DFT results

Q: What does PW91 give for GaScN2 in No. 156?
A: The enthalpy of formation is -1.01 eV per atom.

Q: What does MACE-MPA-0 (machine-learned potential) give for Nb3Mo3C4 in P4mm (-1.6% biaxial strain in the (001) plane)?
A: The E(ε) − E(0) is 11.77 meV/atom and the average in-plane stress (tensile positive) is -9.748 GPa.

Q: What does PET-MAD-S 1.6 (machine-learned potential) give for AlN in Fm-3m (+1.6% biaxial strain in the (111) plane) (remark: without LO-TO splitting)?
A: The highest phonon wavenumber at q = 0 (without LO–TO splitting) is 408 cm⁻¹.
In the lab, AlN (F-43m) shows a highest zone-centre phonon of 646 cm⁻¹ (film, infrared spectroscopic ellipsometry).

Task: estimate the PBE result for GaMo4Se8 in No. 216 ((001) biaxial strain, ε_∥ = +1.6%, ε_⊥ = 0) (remark: doubtful: the smearing may have much effect on the result).
Answer: spin polarization near E_F -30.72 % and max. atomic spin moment m_s 0.241 Bohr magnetons

Task: estimate the LAK result for NbTaAsP in No. 44 ((010) biaxial strain, ε_∥ = -3.6%, ε_⊥ = 0).
Answer: density of states within about 0.2 eV of the Fermi energy 0.122 states/eV per atom, E(ε) − E(0) 60.20 meV/atom and average in-plane stress (tensile positive) -16.99 GPa

Q: What does PBE give for CoCu3 in No. 123?
A: The net magnetization is 0.38 μB/atom.

Q: What does RPBE give for Si3C2Ge in No. 156?
A: The computed bandgap energy is 0.00 eV.

Q: What does MACE-MPA-0 (machine-learned potential) give for ZnCdO2 in No. 156?
A: The lowest optical-branch frequency at the BZ center (negative for an imaginary mode) is 67.38 cm⁻¹.

Q: What does GFN1-xTB (tight binding) give for InGa3Al2P6 in P-4m2?
A: The lowest optical-branch frequency at the BZ center (negative for an imaginary mode) is 55.20 cm⁻¹.

Task: estimate the PET-OMAD-S (machine-learned potential) result for Sc2LaS4I in No. 123 (-2% [100] uniaxial strain).
Answer: V/N 29.8 Å³ per atom

Q: What does rev-vdW-DF2 give for CuSn3O4 in P4mm (at 1 GPa)?
A: The computed bandgap energy is 0.00 eV.

Q: What does WC give for ZnAgLuPr in No. 99 (remark: doubtful)?
A: The density of states within about 0.2 eV of the Fermi energy is 3.262 states/eV per atom, the spin polarization near E_F is 81.24 % and the max. atomic spin moment m_s is 2.248 Bohr magnetons.